formula	symmetry	system	observed	method	remark	result
rhombohedral Ba6PtAu2Zn	R3, No. 146	-	-	SOGGA	-	near-Fermi-level density of states (DOS, window half-width ≈ 0.4 eV) 0.791 states/eV per atom
MgZrPd	P31m	neutral Mg-on-Pd antisite (6-fold site), 27-atom cell	-	r2SCAN meta-GGA	doubtful: the average over energy may be far from the value at the Fermi level itself, and can even change the other way	near-Fermi-level density of states (DOS, window half-width ≈ 0.4 eV) 0.793 states/eV per atom
rhombohedral Ta3TiVC5	R3m, No. 160	neutral missing carbon atom (Va_{C}) (site 3 of 5), 40-atom host supercell	-	HSE06 hybrid DFT	-	near-Fermi-level density of states (DOS, window half-width ≈ 0.4 eV) 0.272 states/eV per atom
Mn2Ge	P63/mmc	As substituting for Ge, 25% As	-	HSE06 hybrid DFT	-	near-Fermi-level density of states (DOS, window half-width ≈ 0.4 eV) 0.569 states/eV per atom; spin polarization ratio near the Fermi energy -48.22 %; M_tot per cell 33.67 Bohr magnetons; largest local spin magnetic moment μ_spin 4.272 Bohr magnetons
tetragonal HfZr2Pd	P4/mmm, No. 123	substitutional nickel on the palladium site (Ni_{Pd}), site fraction 1/8	-	HSE06 hybrid DFT	-	near-Fermi-level density of states (DOS, window half-width ≈ 0.4 eV) 0.795 states/eV per atom
Ti4AuIn3	P4/mmm	-	-	TM	-	near-Fermi-level density of states (DOS, window half-width ≈ 0.4 eV) 0.952 states/eV per atom
trigonal ZrNb2MoS8	P3m1, No. 156	-	-	mBEEF	doubtful: a missing or small moment may come from starting with too little spin, or none	near-Fermi-level density of states (DOS, window half-width ≈ 0.4 eV) 0.311 states/eV per atom; spin polarization ratio near the Fermi energy -16.36 %; largest local spin magnetic moment μ_spin 0.633 Bohr magnetons
tetragonal Y2PtCu4Ga3	P-4m2, No. 115	substitutional lanthanum on the yttrium site (La_{Y}), site fraction 1/8	-	HSE06 hybrid DFT	-	near-Fermi-level density of states (DOS, window half-width ≈ 0.4 eV) 0.420 states/eV per atom
Heusler TiCo2Al	Fm-3m, No. 225	-	ordered moment 0.35 μB (for Co)	LDA (VWN)	-	near-Fermi-level density of states (DOS, window half-width ≈ 0.4 eV) 0.712 states/eV per atom; spin polarization ratio near the Fermi energy 18.20 %; largest local spin magnetic moment μ_spin 0.392 Bohr magnetons
InAlBSb3	Imm2	-	-	v2-sregTM	-	near-Fermi-level density of states (DOS, window half-width ≈ 0.4 eV) 0.095 states/eV per atom
Cu4Ag3In3Sn2	Cm	-	-	DFT (PBEsol)	-	near-Fermi-level density of states (DOS, window half-width ≈ 0.4 eV) 0.357 states/eV per atom
trigonal TaSiGe	P3112, No. 151	-	-	AM05	-	near-Fermi-level density of states (DOS, window half-width ≈ 0.4 eV) 0.307 states/eV per atom
Sc3Zr	P-6m2	Na substituting for Zr, 1 in 9	-	r²SCAN+SOC	-	near-Fermi-level density of states (DOS, window half-width ≈ 0.4 eV) 1.483 states/eV per atom
cubic Cu3In7	Im-3m, No. 229	neutral indium on the copper site (In_{Cu}), 40-atom host supercell	-	HSE06 hybrid DFT	-	near-Fermi-level density of states (DOS, window half-width ≈ 0.4 eV) 0.336 states/eV per atom
A15 V3Si	-	substitutional lead on the silicon site (Pb_{Si}), with 25% lead	-	HSE06 hybrid DFT	-	near-Fermi-level density of states (DOS, window half-width ≈ 0.4 eV) 0.730 states/eV per atom
La2Ru3Co	R-3m	-	-	r2SCAN meta-GGA	-	near-Fermi-level density of states (DOS, window half-width ≈ 0.4 eV) 0.929 states/eV per atom; spin polarization ratio near the Fermi energy -19.42 %; largest local spin magnetic moment μ_spin 1.515 Bohr magnetons
trigonal BaMgCu2Si2	P-3m1, No. 164	-	-	mTASK	-	near-Fermi-level density of states (DOS, window half-width ≈ 0.4 eV) 0.382 states/eV per atom
orthorhombic MgCd2	Fmmm, No. 69	-	-	DFT (PBEsol)	-	near-Fermi-level density of states (DOS, window half-width ≈ 0.4 eV) 0.358 states/eV per atom
hexagonal Mg3PtPd2Zn3	P-62m, No. 189	-	-	HSE06 hybrid DFT	-	near-Fermi-level density of states (DOS, window half-width ≈ 0.4 eV) 0.282 states/eV per atom
tetragonal CrRu5Si4	P4/mmm, No. 123	neutral missing ruthenium atom (v_{Ru}) (site 3 of 3), 40-atom host supercell	-	r²SCAN+rVV10	not the ground state	near-Fermi-level density of states (DOS, window half-width ≈ 0.4 eV) 0.391 states/eV per atom; spin polarization ratio near the Fermi energy 46.13 %; M_tot per cell 10.51 Bohr magnetons; largest local spin magnetic moment μ_spin 2.741 Bohr magnetons
tetragonal Sc12ZrIn3	P4/mmm, No. 123	-	-	DFT (PBEsol)	-	near-Fermi-level density of states (DOS, window half-width ≈ 0.4 eV) 1.371 states/eV per atom
tetragonal Ti3Nb2C2N3	I4/mmm, No. 139	-	-	r2SCAN meta-GGA	-	near-Fermi-level density of states (DOS, window half-width ≈ 0.4 eV) 0.380 states/eV per atom
Fe3PtPd2	Cmmm	neutral Pd vacancy, 36-atom cell	-	DFT (PBEsol)	-	near-Fermi-level density of states (DOS, window half-width ≈ 0.4 eV) 0.806 states/eV per atom; spin polarization ratio near the Fermi energy -49.94 %; M_tot per cell 58.6 Bohr magnetons; largest local spin magnetic moment μ_spin 2.974 Bohr magnetons
monoclinic Ga6N3P2As	Pm, No. 6	substitutional cadmium on the gallium site (Cd_{Ga}) (site 4 of 6), site fraction 1/12	-	HSE03	-	near-Fermi-level density of states (DOS, window half-width ≈ 0.4 eV) 0.067 states/eV per atom
monoclinic MnCo2Ni12	C2/m, No. 12	-	-	DFT (PBEsol)	-	near-Fermi-level density of states (DOS, window half-width ≈ 0.4 eV) 1.438 states/eV per atom; spin polarization ratio near the Fermi energy -46.44 %; largest local spin magnetic moment μ_spin 2.719 Bohr magnetons; mixing energy relative to CoNi4 and MnNi4 in the R-3m structure 1.274 meV atom⁻¹
monoclinic Ba3Ca	C2/m, No. 12	-	-	HISS	-	near-Fermi-level density of states (DOS, window half-width ≈ 0.4 eV) 1.390 states/eV per atom
monoclinic TiNi3Si4	Pm, No. 6	neutral native titanium interstitial (Ti_{i}), 32-atom host supercell	-	vdW-DF2	doubtful: a label or description may not fit the structure that was computed	near-Fermi-level density of states (DOS, window half-width ≈ 0.4 eV) 0.506 states/eV per atom
rhombohedral Ca3Cu4	R-3, No. 148	substitutional silver on the copper site (Ag_{Cu}) (site 1 of 3), site fraction 1/16	-	r2SCAN meta-GGA	-	near-Fermi-level density of states (DOS, window half-width ≈ 0.4 eV) 0.445 states/eV per atom
NbW2MoS8	Pmm2	neutral W vacancy (site 1 of 2), 24-atom cell	-	MS1	-	near-Fermi-level density of states (DOS, window half-width ≈ 0.4 eV) 0.527 states/eV per atom
trigonal Fe2Te	P-3m1, No. 164	substitutional ruthenium on the iron site (Ru_{Fe}) (10-fold site), site fraction 1/16	-	BEEF-vdW	-	near-Fermi-level density of states (DOS, window half-width ≈ 0.4 eV) 0.891 states/eV per atom; spin polarization ratio near the Fermi energy -26.24 %; M_tot per cell 31.84 Bohr magnetons; largest local spin magnetic moment μ_spin 2.450 Bohr magnetons
trigonal Si3GeSn2	P3m1, No. 156	substitutional lead on the silicon site (Pb_{Si}) (site 5 of 6), site fraction 1/18	-	DFT-LDA	-	near-Fermi-level density of states (DOS, window half-width ≈ 0.4 eV) 0.192 states/eV per atom
orthorhombic Cu3AgO4	Fmmm, No. 69	-	-	HSE06 hybrid DFT	-	near-Fermi-level density of states (DOS, window half-width ≈ 0.4 eV) 0.272 states/eV per atom; isotropic shear modulus μ (Hill approximation) 17.60 GPa; E_VRH 50.63 GPa; frequency of the highest optical mode at Γ in the computed cell 558.3 cm-1; mixing energy relative to AgO and CuO in the P42/mmc structure -42.69 meV atom⁻¹; VRH Poisson's ratio 0.438